Calculated properties

[DFT (PBE)] β-Y2Si2O7 (C2/m), (110) surface, 5.4 Å film: ionization energy = 6.11 eV
[WC] ZrTe2 (P-3m1), free-standing 2D crystal, layer count 2: work function = 4.98 eV
[DFT (PBE)] HfZr2N3 (P-3m1): density of states within about 0.4 eV of the Fermi level = 0.319 states/eV per atom
[DFT-LDA] NiCuAl (F-43m): density of states within about 0.2 eV of the Fermi level = 0.498 states/eV per atom, mean Fermi velocity = 6.940 10⁵ m/s
[DFT (PBEsol)] (1 1 0) chalcopyrite CuGaSe2 surface, thickness t = 7.9 Å: mean distance to the nearest neighbour = 2.362 Å, distance between the film's outermost nuclei = 6.678 Å, shortest distance between two atoms = 2.310 Å
[HSE06@PBE] GaBP2 (R3m), substitutional Al impurity at the Ga site, 1 of 7 replaced (remark: doubtful): calculated widest gap near the Fermi level = 1.228 eV, calculated gap between filled and empty levels = 1.228 eV
[B3LYP] CoSbS (P213), neutral S-on-Co antisite, 24-atom cell: calculated widest gap near the Fermi level = 0.574 eV, calculated gap between filled and empty levels = 0.000 eV, net spin moment of the cell = 1 μB, largest spin moment on one atom = 0.413 μB; vs measured: CoSbS (Pbca): optical gap = 0.62 eV (roughly, below 200 K, by extrapolating the optical absorption edge, on a single crystal)
[DFT (PBEsol)] B2 MnPd (Pm-3m) (remark: not the ground state): lattice constant a = 3.072 Å, density = 9.243 g/cm³, mean distance to the nearest neighbour = 2.660 Å, shortest distance between two atoms = 2.660 Å; vs measured: a = 3.15 Å (diffraction)
[r2SCAN meta-GGA] Pt3Se2Te4 (Cm), Bi substituting for Te (site 1 of 4), 12.5% Bi: density of states within about 0.4 eV of the Fermi level = 0.263 states/eV per atom
[SevenNet-l3i5 (machine-learned potential)] WTeMo2O12 (P4): volume = 13.8 Å³/atom
[r²SCAN+D3(BJ)] HfSn3S8 (P-3m1), sheet, 2 layers: ionization energy = 7.05 eV
[DFT (PBEsol)] (1 0 0) NbTiO4 surface (I-4m2), thickness t = 7.8 Å: calculated band gap = 0.00 eV
[DFT (PBEsol)] AlBN2 (P3m1), Fe substituting for Al, under -1.6% of biaxial strain in the (0001) plane, 1 in 9: net spin moment of the cell = 5.001 μB, largest spin moment on one atom = 3.437 μB
[DFT (PBE)] GeSi2O6 (C2), neutral Ge vacancy, 36-atom cell: calculated widest gap near the Fermi level = 3.606 eV, calculated gap between filled and empty levels = 0.353 eV
[PET-OMAD-S (machine-learned potential)] (1 0 0) WGeSi surface (Cmmm), thickness t = 4.7 Å: surface energy = 1.91 J/m2
[SevenNet-l3i5 (machine-learned potential)] HfZrGe2O8 (I-4m2): elastic constant C44 = 79.90 GPa, highest zone-centre vibration of the computed cell = 855.8 cm⁻¹, Poisson's ratio (Hill average) = 0.314, longitudinal speed of sound in a polycrystal = 7.017 km/s, transverse speed of sound in a polycrystal = 3.651 km/s, elastic Debye temperature = 531.3 K
[DFT (PBEsol)] rock-salt AlAs (Fm-3m): volume = 18.1 Å³/atom; vs measured: AlAs (F-43m): volume = 22.67 Å³/atom (diffraction)
[RPBE] Ba3SSe2 (P-6m2), neutral vacancy on the Ba sublattice (site 2 of 4), 36 atoms per supercell, pure elements as reference (remark: doubtful: it includes the strain energy of another functional's geometry): defect formation energy = 6.10 eV
[PET-MAD-S 1.6 (machine-learned potential)] MoSiC2 (P3m1), P substituting for C (site 4 of 6), 1 in 24: substitution energy = -0.28 eV
[DFT (PBE)] AlVC2 (P3m1): bulk modulus = 163 GPa
[r2SCAN meta-GGA] wurtzite MgSe (P63mc), (11-20) surface, 10.5 Å film: mean distance to the nearest neighbour = 2.524 Å, distance between the film's outermost nuclei = 8.690 Å, shortest distance between two atoms = 2.481 Å
[r2SCAN meta-GGA] ZnGeO3 ilmenite, neutral vacancy on the Ge sublattice, supercell of 40 atoms: net spin moment of the cell = 4 μB, largest spin moment on one atom = 0.465 μB
[r²SCAN+D4] (11-20) ordered InP0.6Sb0.4 surface (R3m), thickness t = 4.3 Å: surface energy = 0.49 J/m2
[DFT (PBE)] Al7InGa2P10 (Pm): volume = 21.4 Å³/atom